Computed values

Calculations on orthorhombic Ta2NbN3 in Amm2 with PBEsol yield a V/N of 10.6 Å³ per atom.

Calculations on NdCrCo3C in P6/mmm with PBE yield a unit-cell parameter a of 5.115 Å and a lattice parameter c of 6.796 Å.

Calculations on monoclinic Ti3VO8 in C2/m (+1.5% uniaxial strain along [010]) with r²SCAN yield a theoretical VBM–CBM gap of 0.15 eV.

Calculations on tetragonal KMgP in P4/nmm (-4.5% biaxial strain in the (110) plane) with PBE yield a static dielectric constant ε_0 of 10.9.

Calculations on K2Sb4S7 in C2/c with PBEsol (remark: doubtful) yield a harmonic mean of the directional hole effective masses of 1.605 m_e.

With PET-MAD-S 1.6 (machine-learned potential), we obtain for double perovskite LiLa2TaO6 (+2% biaxial strain in the (001) plane) a V/N of 13.1 Å³ per atom.

Calculations on tetragonal SrAl2Te4 in I422 with PBEsol yield a density of 4.853 g cm⁻³, a nearest-neighbor distance averaged over all atoms of 2.752 Å, a unit-cell parameter a of 8.201 Å, a lattice parameter c of 6.634 Å and a Sr-site bond length averaged over the 8 nearest neighbours of 3.447 Å.

With PBEsol, we obtain for an ultrathin sheet of Hf4MoSe10 an E_vac − E_F of 5.41 eV.

With PBEsol, we obtain for HfN in P63/mmc a lowest zone-centre optic mode frequency (negative when imaginary) of 133.0 cm^-1.

With r²SCAN+D3(BJ), we obtain for SnMoO5 in Amm2 a V/N of 13.8 Å³ per atom.

With PET-OMat-S (machine-learned potential), we obtain for monoclinic Ni4AgCuBi2 in Pm (remark: doubtful: it relaxed to a cell whose proportions differ from the given one's by over 8%) a G_VRH of 18.47 GPa and a VRH Young's modulus of 51.73 GPa.

Calculations on GaAl2 in I4/mmm with PBEsol yield a V/N of 16.4 Å³ per atom.

With PBE, we obtain for trigonal GeSi2C3 in P3m1 an effective mass of electrons of 0.37 m_e.

With PET-OMat-S (machine-learned potential), we obtain for zinc-blende ZnS in F-43m (remark: without LO-TO splitting) an ω_max(Γ) of 260 cm^-1. Measurements on it find a highest zone-centre phonon of 278 cm⁻¹ (at 16 K, by Raman scattering).

Calculations on monoclinic Ga2AlBAs4 in Cm with MACE-MPA-0 (machine-learned potential) yield a G_VRH of 35.31 GPa, a VRH Young's modulus of 91.18 GPa, a polycrystalline Poisson's ratio ν (Hill average) of 0.291, a hardness (Vickers, empirical estimate) of 5.332 GPa, a longitudinal sound speed in the polycrystalline material of 5.059 km/s and a S-wave velocity of the polycrystalline material of 2.746 km/s.

Calculations on Sc3AlB2N6 in Cm with LDA yield a theoretical VBM–CBM gap of 2.10 eV.